First-principles data

compound, space group, theory, remark, result, experimental value
Fe2OBr4, C2/m, r²SCAN+U+rVV10, -, density 4.07 g/cm³, -
NiVO4, Cmcm, PBE+U, -, density 3.96 g/cm³; states at Fermi level 0.48 per eV per atom, -
elpasolite Cs₂NaErF₆, -, r²SCAN0, -, volume 17.9 Å³/atom, -
SrTa2NbO6, Immm, DFT (r2SCAN), -, calculated band gap 0.00 eV, -
double perovskite La₂FeCrO₆, P2₁/c, r²SCAN+rVV10, -, volume 11.8 Å³/atom, -
GdAlB₄, Cmmm, DFT (r2SCAN), -, formation energy -0.51 eV/atom, -
OsSbAs, P2₁/c, DFT (r2SCAN), -, calculated band gap 0.62 eV, -
P5N5Cl10, P1, r²SCAN+D4, -, lattice energy 110.2 kJ/mol, -
Na₂TiO₃, C2/c, hybrid DFT (HSE06), -, calculated band gap 3.94 eV, -
RbNa₂I₃, P-3m1, DFT-PBE, -, formation energy -1.34 eV/atom, -
Cs2RbCaCl5, Pmc21, r²SCAN+rVV10, -, volume 36.4 Å³/atom, -
Na₂PtH₄, I4/mmm, r²SCANh, -, calculated least direct gap 3.24 eV; density 4.54 g/cm³; energy above competing phases -38 meV/atom, -
KLaAl₄Si₄, P-3m1, DFT (r2SCAN), -, net magnetic moment 0.00 μB/atom, -
LiLuSe₂, I4₁/amd, hybrid DFT (HSE06), -, calculated least direct gap 2.46 eV; density 6.33 g/cm³; energy above competing phases 23 meV/atom, -
CsCl-type TlI, Pm-3m, DFT (r2SCAN), -, volume 38.2 Å³/atom, volume 36.99 Å³/atom (diffraction)
Tl4Au5Te4, C2/m, r²SCAN+rVV10, -, net magnetic moment 0.00 μB/atom, -
LiPbF3, Pnma, r²SCAN+rVV10, -, formation energy -2.83 eV/atom, -
Pa2USn, P4/mmm, DFT (r2SCAN), -, largest atomic moment 1.83 μB; magnetisation 0.00 T; size of the spin polarisation at Fermi level 0.0 %; lead of parallel spins over the best other order -88 meV per magnetic atom, -
PbAu2S2, C2/c, hybrid DFT (HSE06), -, calculated band gap 1.55 eV, -
beta-zinc diphosphide, P2₁/c, DFT (r2SCAN), -, density 3.59 g/cm³; energy above competing phases -121 meV/atom; cohesive energy 3.08 eV/atom, "density 3.55 g/cm³ (β, monoclinic)"
Zn3SeO6, R3, DFT (r2SCAN), -, formation energy -1.20 eV/atom, -
CrZrS₂, P-3m1, DFT (r2SCAN), the magnetic order is undecided, net magnetic moment 1.00 μB/atom, -
Mn₂NiPtSb₂, R3m, DFT (r2SCAN), -, largest atomic moment 3.99 μB; magnetisation 0.86 T; size of the spin polarisation at Fermi level 44 %; lead of parallel spins over the best other order 131 meV per magnetic atom, -
K2ZnSnSe4, I-42m, hybrid DFT (HSE06), -, calculated band gap 2.73 eV, -